At the GGA-PBEsol level, hexagonal CdAl2HfO6 in P-6m2 shows a DOS within ~0.2 eV of EF of 0.095 states/eV per atom.
At the vdW-DF3-opt2 level, theta-TaN in P-6m2 ((10-10) plane strained biaxially by -3.6%) shows a DOS within ~0.2 eV of EF of 0.048 states/eV per atom, a ΔE vs. the undeformed cell of 75.86 meV/atom and a mean in-plane stress (negative in compression) of -33.11 GPa.
At the rVV10 level, Ta3W2CN4 in P3m1 shows a DOS within ~0.2 eV of EF of 0.247 states/eV per atom.
According to WC, orthorhombic CaYPt2Ga in Imm2 has a DOS within ~0.2 eV of EF of 0.649 states/eV per atom.
According to BLYP, orthorhombic W2MoGe2Si4 in Fmm2 (strained +1.5% in shear between [001] and [100]) has a DOS within ~0.2 eV of EF of 0.125 states/eV per atom.
According to TM, tetragonal Zr2WSi2 in P4/mbm ((001) plane strained biaxially by +2.4%, remaining dimensions unchanged) has a DOS within ~0.2 eV of EF of 0.330 states/eV per atom, a ΔE vs. the undeformed cell of 26.53 meV/atom and a mean in-plane stress (negative in compression) of 10.04 GPa.
According to SG4, CsCl-type RhIn ((001) plane strained biaxially by +3%, remaining dimensions unchanged) has a DOS within ~0.2 eV of EF of 0.561 states/eV per atom, an average vF of 3.947 10⁵ m/s, a ΔE vs. the undeformed cell of 28.31 meV/atom and a mean in-plane stress (negative in compression) of 9.197 GPa.
At the HSE06 level, NbMo8 in I4/mmm (-0.5% biaxial strain in the (001) plane) shows a DOS within ~0.2 eV of EF of 0.408 states/eV per atom.
At the r2SCAN+D3(BJ)-ATM level, orthorhombic MgRuGa in Amm2 shows a DOS within ~0.2 eV of EF of 0.334 states/eV per atom.
According to HSE06, tetragonal LiCa2RuO6 in I4/m has a DOS within ~0.2 eV of EF of 0.227 states/eV per atom, a DOS spin polarization near EF of 100 % and a highest spin moment of any atom of 0.662 μB.
At the GGA-PBEsol level, orthorhombic Ga5NAs4 in Imm2 shows a DOS within ~0.2 eV of EF of 0.027 states/eV per atom.
At the LDA level, Re3Ir in Pm-3m (+2% biaxial strain in the (001) plane, other dimensions held) shows a DOS within ~0.2 eV of EF of 0.763 states/eV per atom and an average vF of 5.361 10⁵ m/s.
At the LDA level, Hf4CO in Cmmm shows a DOS within ~0.2 eV of EF of 0.463 states/eV per atom.
At the r²SCAN level, orthorhombic V3W in Immm shows a DOS within ~0.2 eV of EF of 1.285 states/eV per atom and an average vF of 3.644 10⁵ m/s.
According to r²SCAN, trigonal Y2Pt4MgGa in P-3m1 has a DOS within ~0.2 eV of EF of 0.414 states/eV per atom.
According to r2SCAN+SOC, tetragonal Ba5AgZn4 in P4/mmm has a DOS within ~0.2 eV of EF of 0.885 states/eV per atom.
According to r²SCAN, cubic MoNi7 in Fm-3m has a DOS within ~0.2 eV of EF of 1.030 states/eV per atom, a DOS spin polarization near EF of -33.18 % and a highest spin moment of any atom of 0.893 μB.
At the vdW-DF3-opt2 level, hexagonal Zr6PdSe2 in P-62m (at 5 GPa) shows a DOS within ~0.2 eV of EF of 0.577 states/eV per atom.
According to HSE06, RhNiZnGa in F-43m has a DOS within ~0.2 eV of EF of 0.349 states/eV per atom and an average vF of 6.036 10⁵ m/s.
At the r²SCAN level, tetragonal Al3NiCu2 in P4mm shows a DOS within ~0.2 eV of EF of 0.172 states/eV per atom.
At the LDA level, Pd4Cu3Ge in I4/mmm (+2.4% biaxial strain in the (001) plane) shows a DOS within ~0.2 eV of EF of 0.334 states/eV per atom.
According to HSE06, LiSc4Co2 in R-3m (remark: doubtful: it relaxed to a cell whose proportions differ from the given one's by over 8%) has a DOS within ~0.2 eV of EF of 0.532 states/eV per atom, an isotropic shear modulus μ (Hill approximation) of 24.95 GPa, an E_Hill of 67.93 GPa, a c11 of 117.0 GPa, a c12 of 64.32 GPa and a c13 of 59.49 GPa.
At the v2-sregTM level, orthorhombic MgLa3N in Pmmm ((010) plane strained biaxially by -2%) shows a DOS within ~0.2 eV of EF of 1.037 states/eV per atom.
According to mTASK, tetragonal CaNiN in P4/mmm (-1.6% uniaxial deformation along [001]) has a DOS within ~0.2 eV of EF of 0.403 states/eV per atom and an average vF of 5.639 10⁵ m/s.
According to HSE06, La2Pd4Sn3Si in P-4m2 has a DOS within ~0.2 eV of EF of 0.421 states/eV per atom.
At the HSE06 level, tetragonal La2Rh4NiAs3 in P-4m2 shows a DOS within ~0.2 eV of EF of 0.357 states/eV per atom.
At the GGA-PBEsol level, orthorhombic TiCo3Ni2 in Amm2 (in the unit cell of FeCo3Ni2) shows a DOS within ~0.2 eV of EF of 1.163 states/eV per atom, a DOS spin polarization near EF of -33.53 % and a highest spin moment of any atom of 1.237 μB.
At the HSE06 level, orthorhombic RuPt4NiSi4 in Amm2 (remark: doubtful) shows a DOS within ~0.2 eV of EF of 0.256 states/eV per atom.
At the r²SCAN level, NiCu6 in R-3m shows a DOS within ~0.2 eV of EF of 0.360 states/eV per atom.
According to r²SCAN, tetragonal TiPd2 in I4/mmm (+3% strain along [100], no Poisson relaxation) has a DOS within ~0.2 eV of EF of 0.628 states/eV per atom, an average vF of 3.415 10⁵ m/s, a ΔE vs. the undeformed cell of 6.265 meV/atom and a stress along the uniaxial loading direction (positive for tension) of 4.958 GPa.
According to r2SCAN+SOC, tetragonal YbIrIn5 in P4/mmm has a DOS within ~0.2 eV of EF of 0.354 states/eV per atom.
According to r2SCAN+SOC, Fe3Si in Fm-3m (-4.5% uniaxial strain along [111]) has a DOS within ~0.2 eV of EF of 0.688 states/eV per atom, a highest spin moment of any atom of 2.571 μB and a highest atom-resolved orbital moment mL in absolute value of 0.035 μB. When unstrained Fe3Si (Fm-3m) is measured, the ordered moment is 2.2 μB (for Fe).